Computed values

Q: What does TM give for Hg5S4Te (P3m1)?
A: The calculated band gap is 0.00 eV.

Task: estimate the DFT (PBEsol) result for orthorhombic intermetallic Rh2Sn3Pb (Fmm2, #42) (at 12 GPa).
Answer: minimum optical phonon frequency ω_min at the Γ point (imaginary modes negative) 93.61 cm⁻¹

Q: What does HSE06+D3(BJ) give for triclinic AuPSe2 (P1, #1)?
A: The calculated band gap is 0.00 eV.

Q: What does DFT (r2SCAN) give for orthorhombic manganese zinc gallium silicide Mn4Zn3GaSi4 (Amm2, #38) (on the lattice of Mn4Zn3GaGe4) (remark: without LO-TO splitting)?
A: The maximum zone-center phonon frequency (no LO-TO splitting) is 331 cm⁻¹.

Q: What does SevenNet-l3i5+D3(BJ) (machine-learned potential) give for monoclinic MgN2Si (Cm, #8)?
A: The E_f is -1.20 eV atom⁻¹.

Measurements on Mn2P (P-62m) find a volume of 12.26 Å³/atom (diffraction).
Task: estimate the optB86b-vdW result for tetragonal manganese phosphide Mn2P (I4/mcm, #140).
Answer: atomic volume 10.7 Å³/atom

Task: estimate the PET-MAD-S 1.6 (machine-learned potential) result for triclinic AgCdKSSe (P-1, #2).
Answer: E_f -0.82 eV atom⁻¹

Q: What does DFT (r2SCAN) give for monoclinic strontium zirconium titanium oxide Sr2ZrTiO6 (Pm, #6)?
A: The unit-cell edge length a is 5.905 Å, the cell length b is 3.880 Å, the cell parameter along the c axis is 8.186 Å, the ρ_calc is 3.894 g cm⁻³, the nearest-neighbor distance averaged over all atoms is 2.006 Å and the lattice angle β of the conventional cell is 111.1 °.

Task: estimate the DFT (r2SCAN) result for monoclinic Ba2Bi2O2S3 (C2/m, #12) (-2.25% biaxial strain in the (100) plane, other dimensions held).
Answer: low-frequency dielectric constant 37.3

Q: What does BEEF-vdW give for orthorhombic cesium tin hydride CsSnH (Ama2, #40)?
A: The incompressibility is 11 GPa.

Q: What does hybrid DFT (HSE06) give for rhombohedral Hg2S4SeZn3 (R3m, #160) (remark: doubtful: it includes the strain energy of another functional's geometry)?
A: The E_f is -0.61 eV atom⁻¹.

Q: What does DFT (PBEsol) give for rhombohedral magnesium chromium chloride MgCrCl6 (R-3, #148)?
A: The DOS within ~0.2 eV of EF is 0.524 states/eV per atom, the spin polarization P close to the Fermi level is 99.92 % and the largest atomic spin magnetic moment is 2.107 Bohr magnetons.